- Sr3La2Bi2Sc2O7 (space group I4/mmm): r²SCAN reflectivity difference ΔR between polarisations at λ = 633 nm 5 points, mean interband contribution to Im ε between 800 and 2500 nm 0.2, volume-normalized absorption cross-section of a small spherical particle in water, averaged over λ = 700–1350 nm 31.2 μm² per μm³, volume-normalized absorption cross-section of a small spherical particle in water, averaged over λ = 400–700 nm 3.0 μm² per μm³
- Mg3 P2 (space group P-3m1), (0001) facet: r²SCAN γ_surf 0.75 J/m^2
- B2 C1 Mg1 (space group Amm2): r²SCAN magnetic moment 0.00 μ_B/atom
- Mn2 O6 Pd1 (space group Pnnm): PBEsol+DMFT at 600 K with no U on the anions optical absorption edge of the insulator at α = 5 μm⁻¹ from dynamical mean-field theory 0.9 eV, optical absorption coefficient α at λ = 633 nm (DMFT) 30.2 per μm, 633 nm optical reflectivity within DMFT 40 %, paramagnetic-phase gap from DMFT optics 0.4 eV, solar absorptance α_s of the 200 nm insulating film (DMFT) 88 %
- N6 Nd1 Pr1 W2 (space group Pc), (001) facet: r²SCAN (remark: may be polar) γ_surf 1.75 J/m^2
- Al1 B4 N1 P4 (space group R3m): r²SCAN formation energy -0.64 eV atom⁻¹
- In4 Mg1 Se7 (space group C2): HSEsol static relative permittivity 9.6
- C3 Mo2 Ta2 (space group C2/m), (31-1) facet: r²SCAN work function Φ 3.89 eV
- Sr3Nb3Mo4S14F3 (space group P1), compare: mixture: LDA against the same mixture relaxed again formation energy with respect to competing phases (LDA) 24 meV per atom
- Li5NbO5 (space group C2/m), (010) surface: r²SCAN γ_surf 0.63 J/m^2
- Co2 Cu1 Te4 (space group Fd-3m), spin-orbit: if heavy: Ziman's formula (on r²SCAN's electron-phonon coupling, with PBEsol's spin-orbit correction) phonon-limited TCR at 300 K (r2SCAN, including any SOC correction) 0.362 % per K
- TiGe (space group Cmcm), spin-orbit: if heavy: linear response in r²SCAN electron-phonon coupling strength 0.31
- AgAu3O6 (space group P1): r²SCAN magnetic moment 0.00 μ_B/atom
- F2 O1 (space group Imm2): the Bethe-Salpeter equation for an X-ray absorption spectrum (on r²SCAN's bands) X-ray absorption cross section at the first maximum of the oxygen K edge from the Bethe–Salpeter equation 9.78 Mb
- Br2 O1 Te1 (space group Imm2): HSE06+D3 calculated smallest direct band-gap energy E_g,dir 2.57 eV, calculated band gap including spin-orbit coupling 2.31 eV, calculated density 4.63 g/cm^3, formation energy with respect to competing phases 187 meV per atom
- O4 Ti1 Zr1 (space group P2/c): r²SCAN shear modulus 87 GPa, tensile modulus 229 GPa; vs lab value: O4 Ti1 Zr1 (alloy, Pbcn): Young's modulus 161 GPa (impulse excitation on ceramics of several porosities)